First-principles data

PbSn<sub>2</sub>S<sub>3</sub> (space group #139) by rVV10 -> atomic volume 26 Å³/atom
MoF<sub>6</sub> (molybdenum(VI) fluoride) (space group #62), under uniaxial strain of +1.5% in the [001] direction by r2SCAN+D3(BJ) (remark: doubtful: the pseudopotential, basis or grid may have caused an error) -> atomic volume 14 Å³/atom [experiment: unstrained MoF6 (Pnma): volume 14.16 Å³/atom (diffraction)]
Au<sub>4</sub>B (space group #166) by PBEsol -> atomic volume 16 Å³/atom
Ca2TiO4 (space group P4122) by rigid-ion Morse (force field) -> atomic volume 14 Å³/atom